Simulation summary

formula & symmetry & case & experimental value & method & remark & result \\
\hline
RhPb2 & I4/mcm & - & a = 6.664, c = 5.865 Å (C16 type) & DFT (PBE) & - & lattice constant a 6.799 Å; lattice constant c 5.914 Å \\
AuCuSn2 & Imm2 & - & - & DFT (PBEsol) & - & lattice constant a 4.269 Å; lattice constant b 10.49 Å; lattice constant c 7.298 Å; density 10.12 g/cm³; mean distance to the nearest neighbour 2.640 Å; shortest distance between two atoms 2.472 Å \\
InGaN2 & Pmc21 & - & - & DFT (PBEsol) & - & lattice constant a 3.339 Å; lattice constant b 5.844 Å; lattice constant c 5.450 Å; density 6.638 g/cm³; mean distance to the nearest neighbour 1.999 Å; mean distance from N to its 4 nearest neighbours 2.055 Å \\
GaAlAs$_2$ & P3m1, #156 & Ge$_{Al}$, under -0.8% of biaxial strain in the (0001) plane, 1 in 9 & - & DFT (PBEsol) & - & lattice constant a 3.979 Å; lattice constant c 6.647 Å; mean distance from the doped site to its 4 nearest neighbours 2.493 Å; change in volume per atom 0.309 % \\
Zr$_2$SSe$_2$Te & P3m1, #156 & P$_{Se}$ (site 4 of 4), 1 in 12 & - & r²SCAN+D3(BJ) & - & lattice constant a 3.737 Å; lattice constant c 26.04 Å; mean distance from the doped site to its 3 nearest neighbours 2.505 Å; change in volume per atom 0.288 % \\
TiNbSi$_2$ & Immm, #71 & As$_{Si}$, under +0.5% of biaxial strain in the (001) plane (on the ordered crystal's own axes), 6.25% As & - & DFT (PBEsol) & - & lattice constant a 3.554 Å; lattice constant b 4.497 Å; lattice constant c 7.471 Å; mean distance from the doped site to its 12 nearest neighbours 2.852 Å; change in volume per atom 0.056 % \\
KBr & R-3m & Ba substituting for K, under -2.4% of biaxial strain in the (111) plane, 12.5% Ba & - & DFT (PBE) & - & lattice constant a 4.611 Å; lattice constant c 12.36 Å; mean distance from the doped site to its 6 nearest neighbours 3.285 Å; change in volume per atom 4.163 % \\
TaMoS$_2$Se$_2$ & P-6m2, #187 & P$_{S}$, under -3% of biaxial strain in the (0001) plane (on the ordered crystal's own axes), 1 in 8 & - & PBE+D3(BJ) & - & lattice constant a 3.186 Å; lattice constant c 12.34 Å; mean distance from the doped site to its 3 nearest neighbours 2.428 Å; change in volume per atom -1.145 % \\
Li6ZnO4 & P42/nmc & Cu substituting for Zn, 1 in 4 & - & DFT (PBE) & - & lattice constant a 6.581 Å; lattice constant c 4.655 Å; mean distance from the doped site to its 4 nearest neighbours 2.007 Å; change in volume per atom -0.133 % \\
HfTiSi4 & Amm2 & Ta substituting for Hf, 1 in 9 & - & DFT (PBE) & - & lattice constant a 3.615 Å; lattice constant b 3.610 Å; lattice constant c 14.07 Å; mean distance from the doped site to its 10 nearest neighbours 2.761 Å; change in volume per atom -0.557 % \\
TiAl & Pmmm & Zn substituting for Ti (next to 5 Al and 7 Ti), 8.33% Zn & - & DFT (PBE) & - & lattice constant a 3.062 Å; lattice constant b 3.797 Å; lattice constant c 8.608 Å; mean distance from the doped site to its 12 nearest neighbours 2.891 Å; change in volume per atom -0.635 % \\
GeSc$_2$Te$_4$ & I-4m2, #119 & Zn$_{Sc}$ (site 2 of 2), 1 in 10 & - & DFT (PBE) & doubtful: the cells may differ in a second way, such as a distortion that only some of them made, so their differences needn't come from the stated change & lattice constant a 5.942 Å; lattice constant c 11.77 Å; change in volume per atom 0.932 % \\
Li$_2$TaNbO$_6$ & R3, #146 & Mo$_{Nb}$, 1 in 4 & - & DFT (PBEsol) & - & lattice constant a 5.131 Å; lattice constant c 13.77 Å; mean distance from the doped site to its 6 nearest neighbours 1.958 Å; change in volume per atom -0.424 % \\
CoNiCu & P3m1, #156 & - & - & DFT (PBEsol) & - & lattice constant a 2.462 Å; lattice constant c 6.100 Å; density 9.394 g/cm³; mean distance to the nearest neighbour 2.434 Å; shortest distance between two atoms 2.419 Å \\
hexagonal lanthanum(III) oxide & P-3m1, #164 & - & a = 3.93, c = 6.12 Å (powder X-ray diffraction) & DFT (PBEsol) & - & lattice constant a 3.902 Å; lattice constant c 6.032 Å \\
ScPb2TaO6 & Amm2 & - & - & DFT (PBE) & - & lattice constant a 8.170 Å; lattice constant b 5.847 Å; lattice constant c 5.951 Å \\
Sn$_3$H & - & atomically thin sheet & - & DFT (PBE) & - & lattice constant a 4.688 Å; height between the outermost atoms 11.99 Å \\
Pt$_4$GeSi$_3$ & Pm, #6 & Sb$_{Si}$ (site 3 of 3), 1 in 12 & - & DFT (PBE) & - & lattice constant a 5.856 Å; lattice constant b 3.654 Å; lattice constant c 6.038 Å; mean distance from the doped site to its 8 nearest neighbours 2.841 Å; change in volume per atom 2.424 % \\
NiAsO3 & R3m & - & - & DFT (PBEsol) & - & lattice constant a 5.332 Å; lattice constant c 6.831 Å; density 5.379 g/cm³; mean distance to the nearest neighbour 1.874 Å; mean distance from Ni to its 6 nearest neighbours 1.931 Å \\
IrPtGeSi & Pm & Zn substituting for Pt (10-fold site), under -1.5% of biaxial strain in the (001) plane (on the ordered crystal's own axes), 25% Zn & - & DFT (PBE) & - & lattice constant a 5.458 Å; lattice constant b 3.585 Å; lattice constant c 6.287 Å; mean distance from the doped site to its 10 nearest neighbours 2.689 Å; change in volume per atom -0.307 % \\
Ba3NBi & Pm-3m & - & - & DFT (PBEsol) & - & lattice constant a 5.513 Å; density 6.291 g/cm³; mean distance to the nearest neighbour 2.985 Å; mean distance from Ba to its 2 nearest neighbours 2.757 Å \\
TaSiC2 & P63mc & P substituting for C (next to 3 Si and 1 Ta), 1 in 16 & - & DFT (PBE) & - & lattice constant a 3.237 Å; lattice constant c 11.28 Å; mean distance from the doped site to its 4 nearest neighbours 2.271 Å; change in volume per atom 2.881 % \\
Ge2SSe & - & sheet & - & DFT (PBEsol) & - & lattice constant a 3.844 Å; lattice constant b 4.060 Å; height between the outermost atoms 2.477 Å \\
Pt$_4$AlGa$_7$ & P-43m, #215 & Si$_{Ga}$ (site 2 of 3), 1 in 28 & - & r2SCAN meta-GGA & - & lattice constant a 5.923 Å; mean distance from the doped site to its 4 nearest neighbours 2.474 Å; change in volume per atom -0.344 % \\
1T-tantalum(IV) sulfide & - & Sc$_{Ta}$, 25% Sc & - & r²SCAN+D3(BJ) & - & lattice constant a 3.453 Å; lattice constant c 5.842 Å; mean distance from the doped site to its 6 nearest neighbours 2.527 Å; change in volume per atom 4.046 % \\
SnGe$_3$ & P-4m2, #115 & - & - & DFT (PBEsol) & - & lattice constant a 4.168 Å; lattice constant c 5.918 Å \\
thallium gallium telluride (TlGaTe$_2$) & I4/mcm, #140 & Cd$_{Ga}$, 1 in 8 & - & r2SCAN meta-GGA & - & lattice constant a 8.495 Å; lattice constant c 6.986 Å; mean distance from the doped site to its 4 nearest neighbours 2.849 Å; change in volume per atom -0.789 % \\
double perovskite Ba$_2$ScNbO$_6$ & Fm-3m, #225 & Ti$_{Nb}$, 25% Ti & - & DFT (PBEsol) & - & lattice constant a 8.171 Å; mean distance from the doped site to its 6 nearest neighbours 1.981 Å; change in volume per atom -0.584 % \\
AlB$_6$N$_7$ & R3, #146 & C$_{N}$ (site 2 of 3), 1 in 28 & - & rVV10 & - & lattice constant a 6.809 Å; lattice constant c 10.04 Å; mean distance from the doped site to its 2 nearest neighbours 1.494 Å; change in volume per atom 1.034 % \\
ZnZrI$_6$ & R3, #146 & - & - & PBE+D3(BJ) & - & lattice constant a 7.076 Å; lattice constant c 20.08 Å \\
HfSnS3Se & P3m1 & - & - & rVV10 & - & lattice constant a 3.734 Å; lattice constant c 11.98 Å \\
Si$_5$Ge$_2$Sn$_3$ & Cm, #8 & Sb$_{Si}$ (site 5 of 5), 10% Sb & - & DFT (PBEsol) & - & lattice constant a 21.53 Å; lattice constant b 4.188 Å; lattice constant c 5.777 Å; mean distance from the doped site to its 4 nearest neighbours 2.669 Å; change in volume per atom 3.730 % \\